Simulation summary

orthorhombic Cu5La3GdAs8 [Amm2, No. 38] | PBE+U | highest spin magnetic moment among all atomic sites 6.900 Bohr magnetons
Re3VS5Se3 [P3m1] | PBE+D3(BJ) | computed electronic band gap 0.00 eV
monoclinic Ti2YLaO6 [Pm, No. 6] | DFT-PBE | enthalpy of formation -3.04 eV/atom
Zr3TiO6Se2 [Pm] | DFT-r2SCAN | cell volume per atom 15.2 Å³ per atom
wurtzite AlSb, -4.5% (0001) biaxial strain | DFT (LDA) | cell volume per atom 26.5 Å³ per atom [expt.: unstrained AlSb (F-43m): volume 28.86 Å³/atom (diffraction)]
orthorhombic Hf2PbCaO6 [Amm2, No. 38] | DFT-r2SCAN | longest Hf–X distance (X = first-shell neighbor) 2.194 angstrom
monoclinic Al6Pt6W [Cm, No. 8], -1% (001) biaxial strain | DFT-PBEsol | a 10.27 angstrom | b 7.623 angstrom | c lattice constant 6.418 angstrom | ρ 12.32 g/cc | avg. NN distance rNN 2.519 angstrom | minimum distance from W to its nearest neighbors 2.619 angstrom
3C-SiC | HSE06@PBE | computed electronic band gap 2.26 eV [expt.: band gap 2.3 eV (β (cubic, 3C))]
ordered Zr0.5Ti0.5SnS4, 2D sheet, biaxial in-plane strain ε = +0.75% | DFT-PBEsol | avg. NN distance rNN 2.466 angstrom | z_max − z_min of the atomic positions 2.910 angstrom | minimum distance from Ti to its nearest neighbors 2.373 angstrom | longest Ti–X distance (X = first-shell neighbor) 2.562 angstrom
ZrTaNb2N4 [R-3m], at 4 GPa | DFT-PBEsol | average DOS within approximately ±0.2 eV of the Fermi level 0.385 states/eV per atom
monoclinic AlIn3Sc2N6 [Cm, No. 8], -3.6% (001) biaxial strain, out-of-plane dimension fixed | DFT-PBE | directional harmonic mean hole mass ⟨1/mh*⟩⁻¹ 0.486 mₑ | strain-induced change in total energy 46.91 meV per atom | mean in-plane stress σ∥ (positive = tensile) -19.25 GPa
trigonal B3As2Sb [P3m1, No. 156], -0.8% uniaxial strain parallel to [0001] | DFT-PBEsol | computed direct band gap 1.464 eV